Computed values

As₂BaO₈Ti [P3̄] | PBEsol | atomic volume: 14.3 Å^3/atom
AlAsO4 [I-4], +1% biaxial strain in the (001) plane | CHGNet 0.3.0 (machine-learned potential) | atomic volume: 17.2 Å^3/atom; vs expt.: unstrained AlAsO4 (P3121): volume = 13.61 Å³/atom (173 K, diffraction)
L10 PdPt | HSE06 | atomic volume: 15.1 Å^3/atom
AlAs₄Ga₂In [P3m1] | PET-MAD-S 1.6 (machine-learned potential) | atomic volume: 24.2 Å^3/atom
F₈MgNbO₂V [Cm] | SCAN+rVV10 | atomic volume: 14.4 Å^3/atom
Al₂BGa₂P₅ [R3m], +0.5% biaxial strain in the (10-10) plane | GFN1-xTB (tight binding) | atomic volume: 20.1 Å^3/atom
Cd₂MgS₃ [I4̄m2], +1% uniaxial strain along [001] | r²SCAN | atomic volume: 24.5 Å^3/atom
GeS₂ [I4̄2d], -1.5% biaxial strain in the (001) plane | r²SCAN | atomic volume: 23.9 Å^3/atom; vs expt.: unstrained GeS2 (I-42d): volume = 22.88 Å³/atom (diffraction)
SSe [P1] | HSE06+D3 | atomic volume: 29.0 Å^3/atom
HfSn3SSe7 [P3m1], -1.2% biaxial strain in the (0001) plane | rVV10 | atomic volume: 26.0 Å^3/atom
Co2AlSi2 [P-3m1] | PBEsol | atomic volume: 12.0 Å^3/atom
CGa₂Ti₆ [P4/mmm] | MACE-MPA-0 (machine-learned potential) | atomic volume: 15.0 Å^3/atom